DFT results

We ran PBEsol on an orthorhombic FeMgF₄(100) slab in Cmmm, No. 65 (13.4 Å thick film) and found that its largest spin moment on one atom is 3.686 μB.
When a neutral Al vacancy (VAl) in tetragonal ordered Sc₀.₅Al₀.₅N in P4/mmm, No. 123 (periodic cell with 32 atoms) is calculated with LDA, the largest spin moment on one atom is 0.075 μB.
When monoclinic CoLiF₄ in P2₁/c, No. 14 is calculated with PBE+U (remark: not the ground state), the largest spin moment on one atom is 3.261 μB. Experiment gives it an ordered moment of 3.62 μB (for Co, at 2 K, by neutron diffraction, on a powder).
When an atomically thin sheet of rhombohedral GeCrTe₃ in R-3, No. 148 (1-layer slab) is calculated with LDA, the largest spin moment on one atom is 3.469 μB.